Calculated properties

According to DFT-PBEsol, hafnia in P42/nmc (+3% isotropic strain within the (001) plane) has a mean atomic volume of 11.3 A^3/atom. Measurements on unstrained HfO2 (P21/c) find a volume of 11.53 Å³/atom (diffraction).
According to DFT-PBEsol, manganese cobalt nickel phosphide (Mn2CoNiP2) in Pmn21 (+3% isotropic strain within the (001) plane) has a longest Co bond length in the first coordination shell of 2.748 Å and a strain perpendicular to the (001) plane of -2.051 %.